Calculated properties

A (010)-oriented surface of monoclinic AlAs₂Ga in Cm, monoclinic (11.9 Å thin film) was studied in HSE06@PBE, where its calculated band gap equals 1.97 eV.

Within PBEsol, inverse Heusler Fe₂NiSi is found to have a calculated band gap of 0.00 eV.

A (100)-oriented surface of orthorhombic AsClGa₂ in Pmn2₁, orthorhombic (8.0 Å thin film) was studied in PBEsol, where its calculated band gap equals 1.23 eV.

Cd6MgHg5S6Te6 in P31m was studied in HSE06, where its calculated band gap equals 0.27 eV.

A (112̄0)-oriented surface of rhombohedral GaInS₃ in R3c, rhombohedral (12.9 Å thin film) was studied in HSE06, where its calculated band gap equals 2.46 eV. When bulk GaInS3 (P61) is measured, the band gap is 2.73 eV (imaging spectroscopic ellipsometry).

Within LDA, Cd2SnO4 in Pbam is found to have a calculated band gap of 0.47 eV.

Within HSE06, the (110) surface of SrCa in P4/mmm (14.4 Å film) is found to have a calculated band gap of 0.00 eV.

A (112̄0)-oriented surface of trigonal AlAsPTl in P3m1, trigonal (6.2 Å thin film) was studied in optB86b-vdW, where its calculated band gap equals 0.47 eV.

A (100)-oriented surface of monoclinic AsGa₂P in C2/m, monoclinic (13.1 Å thin film) was studied in HSE06@PBE, where its calculated band gap equals 0.71 eV. Measurements on bulk AsGa2P (alloy, F-43m) find a band gap of 2.0 eV (300 K).

Within PBEsol, a (101) film of Co2B (about 8 Å thick, with P for the outermost B) is found to have a calculated band gap of 0.00 eV.

A (101̄0)-oriented surface of 2H-silicon carbide in P6₃mc, hexagonal (d_slab = 13.3 Å, hydrogen termination) was studied in HSE06@PBE, where its calculated band gap equals 3.59 eV. Experimentally, bulk SiC (2H, P63mc) has a band gap of 3.2 eV.

A 2D form of orthorhombic CrSBr (chromium sulfide bromide) in Pmmn, orthorhombic (1L) was studied in HSE03, where its calculated band gap equals 1.80 eV. In experiments on CrSBr (Pmmn), the optical gap is 1.33 eV (film, 1 layer, 4 K, micro-photoluminescence).

A (110) film of GeNiSi (about 8 Å thick, with V for the outermost Si) was studied in AM05, where its calculated band gap equals 0.00 eV.

Within GLLB-SC, the (11-20) surface of Tl3AsSe3 in R3m (4.9 Å film) is found to have a calculated band gap of 2.93 eV. In experiments on bulk Tl3AsSe3 (R3m), the band gap is 1.3 eV.

hexagonal AlN (aluminum nitride) in P6̄m2, hexagonal was studied in rev-vdW-DF2, where its calculated band gap equals 1.79 eV. In the lab, AlN (P63mc) shows a band gap of 6.28 eV.

Within HSE06, Mg2TiGeO6 in R3 is found to have a calculated band gap of 4.77 eV.